GaGeO3 (P-31m), -3.6% uniaxial strain along [11-20]
functional: DFT-PBEsol
volume: 12.3 Å³ per atom

tetragonal SnSiO4 (I-4), at p = 5 GPa
functional: DFT-PBEsol
volume: 13.7 Å³ per atom

YLu3Sb2Se2 (Cm)
functional: DFT-PBEsol
volume: 24.6 Å³ per atom

orthorhombic AgCuAl (Ama2)
functional: DFT (r2SCAN)
volume: 14.4 Å³ per atom

tetragonal Ru4Zn2SnGe (P4/mmm)
functional: optB88-vdW
volume: 14.6 Å³ per atom

trigonal Ca2YS3 (P-3m1), uniaxial strain ∥ [0001]: -3%
functional: DFT (r2SCAN)
volume: 21.9 Å³ per atom

tetragonal KCaBN2 (I-4m2)
functional: DFT-PBEsol
volume: 20.2 Å³ per atom

trigonal HfSn2C3 (P3m1)
functional: WC
volume: 16.0 Å³ per atom

hexagonal ZrOsGa (P-62m)
functional: SevenNet-l3i5 (machine-learned potential)
volume: 16.7 Å³ per atom

orthorhombic TiO2 (titanium dioxide) (Pna2_1), uniaxial strain ∥ [010]: +1%
functional: DFT-PBEsol
volume: 24.1 Å³ per atom
measured: unstrained TiO2 (P42/mnm): volume = 10.39 Å³/atom (300 K, diffraction)

orthorhombic NbTa2W3 (Cmm2)
functional: r²SCAN+SOC
volume: 16.9 Å³ per atom

rhombohedral Al5As2Sb3 (R3m)
functional: r²SCAN+SOC
volume: 26.8 Å³ per atom